crystal; symmetry; theory; formation energy [eV atom⁻¹]; observed
RbTlS; Pnma, No. 62; r2SCAN+rVV10; -0.89; -
GaN; P3m1, No. 156; r2SCANh; -0.67; GaN (P63mc): formation enthalpy = -160 kJ/mol, or -0.81 eV/atom (298 K, thermochemical tables)